Simulation summary

| Crystal | Symmetry | Functional | Remark | Result | expt. |
|---|---|---|---|---|---|
| BaHf2TiN4 (barium hafnium titanium nitride) | R-3m | DFT (r2SCAN) | - | largest local moment 0.23 μB; magnetization 0.04 T; magnitude of the spin polarisation P at the Fermi energy 6 % | - |
| ZrMn3SnB (zirconium manganese tin boride) | P6/mmm | DFT (r2SCAN) | the magnetic order is undecided | largest local moment 2.45 μB; magnetization 0.00 T; magnitude of the spin polarisation P at the Fermi energy 0.00 %; E(lowest non-FM order) − E(FM) -2 meV per magnetic atom | - |
| EuZr6WO16 (europium zirconium tungsten oxide) | I-4m2 | DFT (r2SCAN) | the magnetic order is undecided | largest local moment 6.27 μB; magnetization 0.25 T; E(lowest non-FM order) − E(FM) 5 meV per magnetic atom | - |
| Ti4NbSe8 (titanium niobium selenide) | P-3m1 | DFT (r2SCAN) | - | largest local moment 0.99 μB; magnetization 0.11 T; magnitude of the spin polarisation P at the Fermi energy 38 %; E(lowest non-FM order) − E(FM) 10 meV per magnetic atom | - |
| Ti-Ru compound Ti4Ru3 | R-3 | DFT (r2SCAN) | - | largest local moment 1.14 μB; magnetization 0.00 T; magnitude of the spin polarisation P at the Fermi energy 0.00 %; E(lowest non-FM order) − E(FM) -25 meV per magnetic atom | - |
| CuZnGeO4 | Imma | hybrid DFT (HSE06) | the magnetic order is undecided | largest local moment 0.75 μB; magnetization 0.16 T; E(lowest non-FM order) − E(FM) -1 meV per magnetic atom | - |
| MnPtSi (manganese platinum silicide) | Pnma | DFT (r2SCAN) | - | largest local moment 3.69 μB; magnetization 0.94 T; magnitude of the spin polarisation P at the Fermi energy 1 %; E(lowest non-FM order) − E(FM) 14 meV per magnetic atom | saturation moment per atom 0.9667 μB (powder, in a saturating field, 1.8 K, SQUID magnetometry) |
| Cr3SnC6SbTe2 | P3m1 | DFT (r2SCAN) | the magnetic order is undecided | largest local moment 3.45 μB; magnetization 0.14 T; magnitude of the spin polarisation P at the Fermi energy 15 %; E(lowest non-FM order) − E(FM) -248 meV per magnetic atom | - |